DFT results

With PBEsol, we obtain for Ce2BiO2 [I4/mmm] ((100) biaxial strain, ε∥ = +3%, ε⊥ = 0) a degree of spin polarisation around EF of 87.59 %, a largest atomic spin magnetic moment of 0.632 μB, an E_strain of 15.77 meV/atom and a mean in-plane normal stress in the tension-positive convention of 4.049 GPa.

With PBE, we obtain for potassium bismuthide [Fm-3m] (under an applied pressure of 2 GPa) a conduction-band effective mass of 0.08 m0.

Calculations on Fe4N [Pm-3m] with LDA (remark: doubtful: it includes the strain energy of another functional's geometry) yield a ΔHf of -0.20 eV per atom. In experiments on it, the formation enthalpy is -10.89 kJ/mol (powder, 298 K, literature value from thermochemical tables).

With SevenNet-l3i5 (machine-learned potential), we obtain for AuAgSn3 [C2] (uniaxial strain ε = +3% along [100]) a tension-positive uniaxial stress of 0.586 GPa.

Calculations on InGaAl2N4 [Pm] (uniaxial strain ε = -0.75% along [100]) with PET-OMAD-S+D3(BJ) (machine-learned potential) yield an E_strain of 0.604 meV/atom and a tension-positive uniaxial stress of -2.187 GPa.

With r²SCAN, we obtain for SrNiInF7 [C2/c] a largest atomic spin magnetic moment of 1.760 μB.

With PBE, we obtain for SrZnSn2O6 [P4/mmm] a ΔHf of -1.48 eV per atom.

Calculations on TaMo2Cu2Al6 [Cm] with PBE yield a ΔHf of -0.16 eV per atom.

With PBE+D3(BJ), we obtain for Al4Se3S [P3m1] a ΔHf of -0.71 eV per atom.

Calculations on ZrMoC2 [P4/mmm] with PET-MAD-S 1.6 (machine-learned potential) yield an elastic tensor component C44 of 102.5 GPa, a VRH Poisson's ratio of 0.288, a longitudinal sound speed in the polycrystalline material of 7.428 km s⁻¹, a transverse wave speed cT in a polycrystalline solid of 4.054 km s⁻¹ and a Debye temperature ΘD from the average sound velocity of 595.6 K.

With PBE, we obtain for H4NF [P63mc] a lowest ω_opt(Γ) (< 0 if imaginary) of 61.74 cm^-1, an average high-frequency dielectric constant of 1.779, a long-wavelength index of refraction (isotropic average) of 1.334 and a birefringence Δn (ne − no) of 0.001. Measurements on it find a refractive index of 1.315 (solid, at 589 nm, hexagonal).

Calculations on YSc2N3 [C2/m] (+0.5% biaxial strain in the (100) plane) with PBE yield an E_strain of 0.678 meV/atom and a mean in-plane normal stress in the tension-positive convention of 2.046 GPa.

With PBE, we obtain for chromium nitride [P-6m2] ((11-20) biaxial strain, ε = -2.4%) a volume of 7.8 A^3/atom. When unstrained CrN (Fm-3m) is measured, the volume is 8.92 Å³/atom (diffraction).

Calculations on rhombohedral GaLaO3 [R-3c] ((0001) biaxial strain, ε = -1.2%) with HSE06@PBE yield a computed Eg^dir of 5.285 eV. Experimentally, unstrained GaLaO3 (Pnma) has a band gap of 4.4 eV.

With PBEsol, we obtain for Ga2InBN4 [Cm] a mean In-site bond distance (CN = 4) of 2.072 Å.

With PBEsol, we obtain for PbHf3Se8 [Cmmm] an a-axis lattice constant of 8.988 Å, a unit-cell parameter b of 9.089 Å, a unit-cell parameter c of 7.860 Å, a crystallographic density Dx of 7.109 g/cm³, an average nearest-neighbor distance of 2.618 Å and a shortest Hf–neighbor distance in the first coordination shell of 2.569 Å.

Calculations on Pb3ZrHf2O9 [Cm] with r²SCAN (remark: doubtful: it includes the strain energy of another functional's geometry) yield a ΔHf of -2.75 eV per atom.

Calculations on InGaAlAs3 [P3m1] with PBE+D3(BJ) yield a volume of 24.8 A^3/atom.

Calculations on In5PAs4 [I-4m2] ((001) biaxial strain, ε = +3%) with PET-OMat-S+D3(BJ) (machine-learned potential) yield an E_strain of 10.77 meV/atom and a mean in-plane normal stress in the tension-positive convention of 1.999 GPa.

With PBEsol, we obtain for Ba3Al2Si2 [Immm] (+1.5% biaxial strain in the (100) plane) a volume of 31.2 A^3/atom. When unstrained Ba3Al2Si2 (Immm) is measured, the volume is 29.86 Å³/atom (diffraction).

With PBEsol, we obtain for Sr2Hf2SiCl5 [Immm] ((010) biaxial strain, ε = +1%) a density of states within about 0.2 eV of the Fermi energy of 0.256 states/eV per atom, an E_strain of 0.789 meV/atom and a mean in-plane normal stress in the tension-positive convention of 0.804 GPa.

With PBE, we obtain for Sc2InAlN4 [Cmmm] (uniaxial strain ε = +1% along [100]) a computed Eg^dir of 0.900 eV.

With WC, we obtain for Mo3Sb7 [Im-3m] a density of states within about 0.4 eV of the Fermi energy of 0.841 states/eV per atom.

Calculations on PtCuAl [P3m1] with PBEsol yield an incompressibility of 170 GPa.